DFT results

Q: What does DFT-LDA give for Li3NbO4 (trilithium niobate) (space group C2/m)?
A: The V/N is 8.9 Å3/atom.
Experimentally, it has a volume of 9.48 Å³/atom (300 K, diffraction).

Task: estimate the SG4 result for AlIn2Se2S2 (space group C2/m).
Answer: V/N 21.3 Å3/atom

Task: estimate the N12-SX result for CsVOBr4 (space group C2).
Answer: V/N 33.0 Å3/atom

Q: What does GFN1-xTB (tight binding) give for InAl4P3As2 (space group R3m) (at 1.5 GPa)?
A: The V/N is 22.0 Å3/atom.

Task: estimate the DFT-LDA result for As4SOSe4 (space group Cm).
Answer: V/N 20.7 Å3/atom

Task: estimate the HSE06 hybrid DFT result for NiAs-type AlP (space group P63/mmc) (at 2 GPa).
Answer: V/N 15.6 Å3/atom

Task: estimate the DFT (PBEsol) result for KTlAg4Nb2S8 (space group Pm).
Answer: V/N 26.8 Å3/atom

Q: What does DFT (PBEsol) give for BeZn2CdSeTe3 (space group Pm)?
A: The V/N is 26.4 Å3/atom.

Q: What does HSE06 hybrid DFT give for K2Na2OSe (space group P4mm)?
A: The V/N is 22.6 Å3/atom.

Q: What does TM give for ZnSn (space group C2/m)?
A: The V/N is 20.6 Å3/atom.

Q: What does DFT (PBEsol) give for Sr3CaO4 (space group Pm-3m)?
A: The V/N is 16.2 Å3/atom.

Q: What does GFN1-xTB (tight binding) give for Ge7Si (space group R3m)?
A: The V/N is 24.1 Å3/atom.

Q: What does DFT (PBEsol) give for Nb5Cr (space group Cmmm) (at 20 GPa)?
A: The V/N is 15.1 Å3/atom.

Task: estimate the SevenNet-l3i5 (machine-learned potential) result for TaInF6 (space group Fm-3m).
Answer: V/N 24.9 Å3/atom

Task: estimate the optPBE-vdW result for CuNb2S5O (space group P1).
Answer: V/N 21.5 Å3/atom

Task: estimate the HSE06 hybrid DFT result for β-Nb2C (space group P-31m).
Answer: V/N 13.8 Å3/atom

Task: estimate the DFT (PBEsol) result for beta-TaNO (biaxial ε_∥ = -0.8%, (010) plane).
Answer: V/N 10.5 Å3/atom
Experiment gives unstrained TaNO (P21/c) a volume of 10.66 Å³/atom (diffraction).

Q: What does MACE-MPA-0 (machine-learned potential) give for K2SrMgBi2 (space group P-4m2)?
A: The V/N is 39.2 Å3/atom.

Task: estimate the HSE06 hybrid DFT result for Ba3SrAsBiO (space group Imm2).
Answer: V/N 33.9 Å3/atom

Task: estimate the HISS result for CsRbHOCl (space group P1) (biaxial ε_∥ = +1.5%, (001) plane).
Answer: V/N 28.6 Å3/atom

Q: What does r2SCAN meta-GGA give for PbGe4C (space group P3m1)?
A: The V/N is 20.9 Å3/atom.

Q: What does PET-OMat-S (machine-learned potential) give for FeIr4Ge3 (space group P4/mmm)?
A: The V/N is 14.5 Å3/atom.

Q: What does r2SCAN meta-GGA give for GaAl2N2P (space group P3m1) (-0.75% uniaxial strain along [11-20])?
A: The V/N is 13.6 Å3/atom.

Task: estimate the AM05 result for Rb3AuI2 (space group I4/mmm).
Answer: V/N 49.6 Å3/atom

Task: estimate the vdW-DF2 result for Mg2Pt4Pd2B (space group I4/mmm).
Answer: V/N 16.2 Å3/atom

Q: What does r2SCAN meta-GGA give for wurtzite BP (space group P63mc) (-1.6% uniaxial strain along [11-20])?
A: The V/N is 11.5 Å3/atom.
As measured, unstrained BP (F-43m) has a volume of 11.77 Å³/atom (diffraction).

Q: What does r2SCAN meta-GGA give for Si6CSn3Ge2 (space group C2)?
A: The V/N is 21.7 Å3/atom.

Task: estimate the r2SCAN meta-GGA result for GaZn2SbSO5 (space group P1).
Answer: V/N 12.2 Å3/atom

Task: estimate the optPBE-vdW result for CuPdSn8 (space group C222).
Answer: V/N 25.3 Å3/atom

Task: estimate the HSE06 hybrid DFT result for Ba4ZnCd (space group Cmmm).
Answer: V/N 46.6 Å3/atom

Task: estimate the r2SCAN meta-GGA result for Mg2PbS3 (space group P-3m1) (-1% biaxial strain in the (0001) plane).
Answer: V/N 20.2 Å3/atom

Task: estimate the PET-OMat-S (machine-learned potential) result for B4P3Sb (space group Amm2) (+0.75% strain applied along the [100] axis).
Answer: V/N 13.4 Å3/atom